Calculated properties

SrPt3Al2 (P6/mmm, #191), Si at the Al position, 16.7% Si doping / r²SCAN / DOS near EF (about ±0.4 eV): 0.285 states/eV per atom
WRuGe2 (Fm-3m), (110) surface, 8.6 Å film / HSEsol+SOC / DOS near EF (about ±0.2 eV): 0.536 states/eV per atom
kagome metal potassium vanadium antimonide, neutral missing Sb atom (3-fold site), cell size N_atoms = 27 / GGA-PBEsol / DOS near EF (about ±0.4 eV): 0.467 states/eV per atom
delafossite cuprous aluminate (R-3m, #166) / LDA / calculated maximum gap around the Fermi energy: 2.000 eV / calculated highest occupied to lowest unoccupied eigenvalue gap: 2.000 eV
ScNb2B4 (Immm, #71) / N12 / DOS near EF (about ±0.2 eV): 0.240 states/eV per atom
Au3Cu2 (C2/m), (001) surface, 8.9 Å film / GGA-PBEsol (remark: doubtful: the k-mesh, or the interpolation on it, may be too coarse) / DOS near EF (about ±0.2 eV): 0.270 states/eV per atom
Rb2Se5 (C2/m, #12) / GGA-PBEsol / average volume per atom: 29.8 Å3/atom [measured: Rb2Se5 (P212121): volume 32.22 Å³/atom (diffraction)]
TiNbWN3 (P-6, #174) / BEEF-vdW / DOS near EF (about ±0.4 eV): 0.086 states/eV per atom